Computed values

compound & symmetry & case & functional & largest spin moment on one atom [μB] & measured \\
\hline
Cu$_{2}$CoSnSe$_{4}$ (copper cobalt tin selenide) & No. 5 & (001) biaxial strain, ε = +3% & DFT-PBEsol & 2.053 & - \\
MnBiSbSe4 & - & sheet & LAK & 4.374 & - \\
CoNiF$_{6}$ (cobalt nickel fluoride) & No. 102 & - & DFT-r2SCAN & 1.790 & - \\
MnS & I-4m2 & - & DFT-PBE & 4.019 & MnS (α, Fm-3m): ordered moment = 5 μB (for Mn, low temperature, neutron diffraction) \\
Mn$_{5}$Rh$_{8}$C$_{4}$ (manganese rhodium carbide) & No. 38 & - & DFT-PBE & 3.850 & - \\
Cs$_{3}$MoF$_{6}$ (cesium molybdenum fluoride) & No. 225 & at 15 gigapascals & DFT-PBE & 1.520 & - \\
BiMn$_{3}$F$_{12}$ (bismuth manganese fluoride) & No. 229 & - & PBE+U & 3.940 & - \\
LiFeS$_{2}$O$_{8}$ & No. 12 & - & HSEsol & 4.278 & LiFeS2O8 (P21/c): ordered moment = 4.33 μB (for Fe, 1.85 K, neutron powder diffraction) \\